Computed values

* tetragonal ordered Sn0.5Si0.5O2 in No. 88: DFT-r2SCAN lowest optical phonon frequency at Γ (imaginary shown as negative) 137.9 cm⁻¹, mean electronic dielectric constant ε∞ 4.006, long-wavelength index of refraction (isotropic average) 2.001, birefringence Δn (ne − no) 0.010
* trigonal Ru2Ga2Ge in No. 164: DFT-HSE06 (remark: without LO-TO splitting) highest phonon wavenumber at q = 0 (without LO–TO splitting) 261 cm⁻¹
* trigonal Be2HgZn3O6 in No. 156: DFT-r2SCAN calculated VBM–CBM gap 0.18 eV
* rutile VO2, uniaxial [110] strain of +1%: BEEF-vdW net magnetization 0.33 Bohr magnetons per atom
* CsAg2Br3 in Immm: DFT-r2SCAN lowest optical phonon frequency at Γ (imaginary shown as negative) 25.29 cm⁻¹
* tetragonal GaAl4N2P3 in No. 119, (001) in-plane biaxial strain of -2.4%: DFT-PBEsol strain-induced change in total energy 8.979 meV/atom, avg. in-plane stress (+ = tension) -3.874 GPa
* CoPtNi4 in P2/m: DFT-r2SCAN lattice parameter along the a axis 3.587 angstrom, b-axis length 3.583 angstrom, cell parameter along the c axis 5.660 angstrom, ρ 11.76 g/cm³, average nearest-neighbor distance 2.491 angstrom, average bond length from Pt to its 12 closest atoms 2.554 angstrom
* Sc2CuGa3 in P3m1: r2SCAN+SOC ΔEf -0.64 eV per atom
* orthorhombic Ta4CuIrAl4 in No. 38: mBEEF (remark: doubtful: it includes the strain energy of another functional's geometry) ΔEf -0.35 eV per atom
* trigonal Sc2MnOs2Sn in No. 164: DFT (LDA) net magnetization 0.46 Bohr magnetons per atom
* IrInS in Pmn21: MACE-MPA-0 (machine-learned potential) (remark: doubtful: it relaxed to a cell whose proportions differ from the given one's by over 8%) incompressibility 105 GPa
* cubic YTiAl4 in No. 216: N12 lowest optical phonon frequency at Γ (imaginary shown as negative) 181.3 cm⁻¹
* Ti2Co3NiAl6 in I4mm, at 3 GPa: DFT-PBEsol cell volume per atom 12.6 Å^3/atom
* half-Heusler TiPtSn in F-43m: DFT-PBEsol GH 61.00 GPa, Young's modulus (Voigt–Reuss–Hill average) 161.4 GPa, elastic modulus C11 218.0 GPa, elastic modulus C12 119.2 GPa, elastic modulus C44 70.22 GPa, Poisson's ratio (Hill) 0.323
* orthorhombic Sr2Co3O5 in No. 71: rigid-ion Morse (force field) (remark: doubtful: the cell is unstable against strain in DFT) incompressibility 101 GPa
* monoclinic Nb3VC2Si2 in No. 6: DFT-PBEsol lowest optical phonon frequency at Γ (imaginary shown as negative) 161.6 cm⁻¹, e-ph coupling constant 0.492, electron MFP at 300 K 5.011 nm
* BaMg3Te4 in Pm-3m: CAM-B3LYP calculated VBM–CBM gap 2.82 eV
* hexagonal Ti3IrGa5 in No. 189: DFT-r2SCAN ΔEf -0.55 eV per atom
* monoclinic Al2InGa2As5 in No. 8, +2.4% (010) biaxial strain, out-of-plane dimension fixed: DFT-r2SCAN lowest optical phonon frequency at Γ (imaginary shown as negative) 58.39 cm⁻¹
* Al4HfTiO10 in Amm2: DFT-PBEsol cell volume per atom 10.6 Å^3/atom
* Sn2Ge5C in Cmm2, +1.6% biaxial strain in the (100) plane: DFT-HSE06 DOS near EF (about ±0.2 eV) 0.085 states/eV per atom, strain-induced change in total energy 5.643 meV/atom, avg. in-plane stress (+ = tension) 2.481 GPa
* tetragonal PbTiO3, (110) in-plane biaxial strain of +3%: DFT-HSE06 cell volume per atom 14.2 Å^3/atom; vs experiment: unstrained PbTiO3 (P4mm): volume 12.67 Å³/atom (158 K, diffraction)
* orthorhombic VMo in No. 74, same cell size and shape as NbMo: DFT (LDA) DOS near EF (about ±0.2 eV) 0.933 states/eV per atom, mean Fermi velocity ⟨vF⟩ 3.940 10⁵ m/s
* tetragonal Li2O in No. 136, (001) in-plane biaxial strain of +2%: rigid-ion Morse (force field) cell volume per atom 10.2 Å^3/atom; vs experiment: unstrained Li2O (Fm-3m): volume 8.19 Å³/atom (diffraction)